Computed values

crystal; space group; case; theory; remark; atomic volume [A^3/atom]; experimental value
CsPbI2Br perovskite; P4/mmm; -; r2SCAN+D3(BJ); -; 47.1; CsPbI2Br (P21/m): volume = 48.16 Å³/atom (295 K, diffraction)
ordered Zr₀.₅Ti₀.₅Se₂; P2/m; -; PBE+D3(BJ); -; 22.3; volume = 23.13 Å³/atom (diffraction)
cubic cesium lead trifluoride; Pm3̄m; +1% biaxial strain in the (001) plane; WC; -; 23.0; unstrained CsPbF3 (Pm-3m): volume = 21.77 Å³/atom (diffraction)
ordered In₀.₇₅Ga₀.₂₅Te; I422; -; r²SCAN; -; 32.2; -
strontium dicarbide-II; C2/c; -2% uniaxial strain along [001]; optB88-vdW; -; 19.2; unstrained SrC2 (C2/c): volume = 19.25 Å³/atom (diffraction)
ordered AlSb₀.₂₅As₀.₇₅; P4̄3m; -; GGA-PBEsol; -; 24.4; -
TaAs; P-62m; -; PW91; -; 20.2; -
Zr2RuNb2N5; R3m; -; WC; -; 10.9; -
Ag1 Ni1; P6̄m2; -; r²SCAN; -; 13.9; -
Ta1 W1; R3̄m; -; PET-MAD-S 1.6 (machine-learned potential); -; 17.4; -
InAl7N8; P3m1; +2% biaxial strain in the (10-10) plane; GGA-PBEsol; -; 11.3; -
B2 CoAl; Pm-3m; -; SevenNet-l3i5 (machine-learned potential); -; 11.6; -
LuTaO₄ (lutetium orthotantalate); P2/c; -1.5% uniaxial strain along [100]; MACE-MPA-0 (machine-learned potential); doubtful: this method may have relaxed the cell to another structure than the given one; 12.6; unstrained LuTaO4 (P2/c): volume = 11.92 Å³/atom (diffraction)
rutile palladium(IV) oxide; -; -; GGA-PBE; -; 11.3; -
cubic strontium titanium oxide; -; at 10 GPa; LDA; -; 11.0; SrTiO3 (Pm-3m) at ambient pressure: volume = 11.91 Å³/atom (diffraction)
cubic CsO4Cl; F-43m; +0.5% uniaxial strain along [110]; r²SCAN; -; 20.2; unstrained CsO4Cl (F-43m): volume = 21.01 Å³/atom (diffraction)
K2 O6 Sb1 Ta1; P4/mmm; -; MACE-MPA-0 (machine-learned potential); -; 13.1; -
O5 Ti1 W1; I4mm; -; GGA-PBE; -; 17.7; -
Ge1 N4 Sn2; P2₁/m; -; SevenNet-l3i5 (machine-learned potential); -; 15.8; -
MgTe (magnesium telluride); F4̄3m; -; r2SCAN+D3(BJ); -; 33.2; MgTe (P63mc): volume = 32.42 Å³/atom (diffraction)
ordered Sn₀.₅Ge₀.₂₅Si₀.₂₅O₂; Cmmm; +2.4% uniaxial strain along [001]; GGA-PBEsol; -; 10.4; -
rock-salt ytterbium(II) selenide; Fm3̄m; -; r2SCAN+D3(BJ)-ATM; -; 24.3; volume = 26.09 Å³/atom (diffraction)
Ru2FeV; Fm-3m; -; GGA-PBEsol; -; 12.9; -
Ga1 Nd1; Cmcm; +1% biaxial strain in the (010) plane; GGA-PBE; -; 27.2; unstrained Ga1 Nd1 (Cmcm): volume = 26.04 Å³/atom (diffraction)
MgZnO2; P3m1; P3m1 order with 33% unlike pairs; GGA-PBEsol; -; 11.9; -
La5 Lu1 O9; Cm; -; MACE-MPA-0 (machine-learned potential); -; 16.3; -
CsCl-type CsAu; Pm-3m; at 4 GPa; GGA-PBE; -; 33.7; CsAu (Pm-3m) at ambient pressure: volume = 38.60 Å³/atom (293 K, diffraction)
Pb1 S1 Sn1 Te1; C2/m; +0.5% uniaxial strain along [010]; GGA-PBE; -; 29.9; -
RuIr2NbO8; Cmm2; -0.8% uniaxial strain along [001]; MACE-MPA-0 (machine-learned potential); -; 11.4; -
K₂RhF₆ (potassium hexafluororhodate(IV)); P3̄m1; -; MACE-MPA-0 (machine-learned potential); -; 16.0; -
CuCdAlO3; P3m1; -; MACE-MPA-0 (machine-learned potential); -; 10.9; -
BaCaHf2O6; P4/mmm; -; PW91; -; 14.3; -